Simulation summary

Within DFT (r2SCAN), Zr₃C₂P (space group P6₃/mmc) is found to have a lightness (L*) of 77, an a* coordinate in CIELAB color space of -1, a b* of 10 and a C*ab of 10.

Within DFT (r2SCAN), Mg3(PO4)2 (space group P-1) is found to have an average volume per atom of 11 Å³ per atom. Measurements on Mg3(PO4)2 (P21/c) find a volume of 10.99 Å³/atom (diffraction).